Simulation summary

V2Pt3 (I4/mmm, tetragonal); r2SCAN; lowest optical phonon at the zone centre (negative if imaginary) 67.91 cm⁻¹
C5P4 (R3c, rhombohedral); r2SCAN+D3(BJ); lowest optical phonon at the zone centre (negative if imaginary) 32.53 cm⁻¹
ScNb4Cu (P4/mmm, tetragonal); r2SCAN; formation energy 0.12 eV/atom
LaZn (Pm-3m, cubic); PBEsol; density 6.755 g/cm³; mean distance to the nearest neighbour 3.195 Å; lattice constant a 3.689 Å; mean distance from the La site to its 8 nearest neighbours 3.195 Å; vs observed: a = 3.758 Å (cubic)
ordered In0.25Al0.75Sb0.5P0.5 (P3m1, trigonal), uniaxial strain ∥ [1-100]: +1%; revTPSS; volume 26.3 Å³/atom
SiC (Imm2), at 4 GPa; PBEsol on HSE06 bands + SOC; electron mobility at 300 K (mean over directions) 1909 cm²/(V s); vs observed: SiC (4-layer polytype, P63mc) at ambient pressure: electron mobility 900 cm²/(V s) (300 K, handbook's upper value for pure samples)
In2GaNAs2 (I-4m2, tetragonal); PBEsol; shear modulus (Hill average) 33.99 GPa; Young's modulus (Hill average) 89.06 GPa; elastic constant C11 131.8 GPa; elastic constant C12 44.38 GPa; elastic constant C13 62.31 GPa; elastic constant C33 102.5 GPa
LaYTl2S4 (P2/m), +1.6% biaxial strain in the (001) plane; PBEsol (remark: without LO-TO splitting); highest zone-center phonon frequency 256 cm-1